DFT results

GGA-PBEsol predicts that HfZrW2Si4 (Pmmm) has an average DOS within approximately ±0.2 eV of the Fermi level of 0.559 states/eV per atom.
vdW-DF-cx gives tetragonal MnCo$_{3}$Pd$_{2}$Ni$_{2}$ (P-4m2, #115) an average DOS within approximately ±0.2 eV of the Fermi level of 0.973 states/eV per atom, a spin polarization around the Fermi energy of -53.15 % and a largest local magnetic moment (spin contribution) of 3.460 μ_B.
r²SCAN predicts that trigonal Mo$_{2}$TiSi$_{2}$C$_{5}$ (P3m1, #156) has an average DOS within approximately ±0.2 eV of the Fermi level of 0.518 states/eV per atom.
HSE gives triclinic Pd$_{4}$Ge (P-1, #2) an average DOS within approximately ±0.2 eV of the Fermi level of 0.357 states/eV per atom.
LDA gives orthorhombic SrAu$_{2}$Ga$_{2}$ (Fddd, #70) an average DOS within approximately ±0.2 eV of the Fermi level of 0.484 states/eV per atom.
r²SCAN predicts that tetragonal ScRh$_{5}$Sb (P4/mmm, #123) (lattice parameters set to ScPd$_{5}$Sb values) has an average DOS within approximately ±0.2 eV of the Fermi level of 0.950 states/eV per atom.
GGA-PBEsol predicts that BaMn2As2 (I4/mmm) (-1% biaxial strain in the (100) plane) has an average DOS within approximately ±0.2 eV of the Fermi level of 0.238 states/eV per atom, a largest local magnetic moment (spin contribution) of 3.164 μ_B, a total energy per atom referenced to zero strain of 1.619 meV/atom and an average in-plane stress (tensile positive) of -1.163 GPa. Experimentally, unstrained BaMn2As2 (ThCr2Si2 type, I4/mmm) has an ordered moment of 3.9 μB (for Mn).
TASK gives tetragonal uranium diarsenide (P4/nmm, #129) an average DOS within approximately ±0.2 eV of the Fermi level of 1.090 states/eV per atom, a spin polarization around the Fermi energy of 78.80 % and a largest local magnetic moment (spin contribution) of 1.798 μ_B. Experimentally, it has an ordered moment of 1.61 μB (for U).